First-principles data

Q: What does DFT-PBE give for Bi2Ca5In2Sr3 (Fmm2)?
A: The ΔH_f is -0.52 eV per atom.

Task: estimate the PW91 result for Pb2Ti2O5S (Amm2).
Answer: ΔH_f -2.19 eV per atom

Task: estimate the DFT-PBEsol result for ordered In0.75Ga0.25N (Cm).
Answer: ΔH_f -0.14 eV per atom

Task: estimate the DFT (LDA) result for C2Ge3 (Cm).
Answer: ΔH_f 0.60 eV per atom

Task: estimate the DFT-PBEsol result for HfGeSn4N8 (Pm).
Answer: ΔH_f -0.13 eV per atom

Q: What does PET-MAD-S 1.6 (machine-learned potential) give for In3Ga2AlAs6 (P3m1)?
A: The ΔH_f is -0.41 eV per atom.

Q: What does DFT-PBE give for CoTa2 (I4/mcm)?
A: The ΔH_f is -0.25 eV per atom.

Task: estimate the MACE-MPA-0 (machine-learned potential) result for Ni2GeSi (P21/m).
Answer: ΔH_f -0.41 eV per atom

Q: What does MACE-MPA-0 (machine-learned potential) give for diindium trioxide (In2O3) (C2/m)?
A: The ΔH_f is -1.66 eV per atom.
Experimentally, In2O3 (Ia-3) has a formation enthalpy of -930.9 kJ/mol, or -1.93 eV/atom (298 K).

Task: estimate the DFT-PBE result for Ge3Si2Sn (P3m1) (remark: doubtful: it includes the strain energy of another functional's geometry).
Answer: ΔH_f 0.09 eV per atom

Q: What does r2SCAN+D4 give for Cd2Hg3S3Te3Zn (Cm) (remark: doubtful: it includes the strain energy of another functional's geometry)?
A: The ΔH_f is -0.39 eV per atom.

Task: estimate the DFT-PBE result for Cd3HgSeTe3 (R3m) (remark: doubtful: it includes the strain energy of another functional's geometry).
Answer: ΔH_f -0.38 eV per atom

Task: estimate the DFT-PBEsol result for Na2Ta4O11 (R-3c).
Answer: ΔH_f -2.82 eV per atom

Task: estimate the DFT-PBEsol result for ordered Cd0.2Hg0.8Te (R3m).
Answer: ΔH_f -0.17 eV per atom

Q: What does PET-OMat-S (machine-learned potential) give for ordered Al0.75Ga0.25H3 (R-3m)?
A: The ΔH_f is 0.04 eV per atom.

Task: estimate the PBE+D3(BJ) result for BiSSbTe2 (R3m).
Answer: ΔH_f -0.21 eV per atom

Q: What does DFT-r2SCAN give for PdNiGe (P4/nmm)?
A: The ΔH_f is -0.44 eV per atom.

Task: estimate the optB88-vdW result for ordered Sn0.625Si0.375 (P-43m).
Answer: ΔH_f 0.15 eV per atom

Q: What does DFT-r2SCAN give for HfO6Sr2Ti (P4mm) (remark: doubtful: it includes the strain energy of another functional's geometry)?
A: The ΔH_f is -3.60 eV per atom.

Task: estimate the PET-MAD-S 1.6 (machine-learned potential) result for ordered Ga0.5Al0.5P (P3m1).
Answer: ΔH_f -0.62 eV per atom

Task: estimate the DFT-r2SCAN result for N2Nb3P2Ta (Pm).
Answer: ΔH_f -1.05 eV per atom

Q: What does SevenNet-l3i5 (machine-learned potential) give for fluorite-type platinum dialuminide?
A: The ΔH_f is -0.92 eV per atom.
Experiment gives PtAl2 (Fm-3m) a formation enthalpy of -252 kJ/mol, or -0.8706 eV/atom (quoted from the de Boer and Pretorius compilations).

Q: What does DFT-PBE give for TiMoN2 (P-6m2) (remark: doubtful: it includes the strain energy of another functional's geometry)?
A: The ΔH_f is -1.08 eV per atom.

Task: estimate the DFT-PBEsol result for HfNbO6Sr2 (P2_1/c).
Answer: ΔH_f -3.21 eV per atom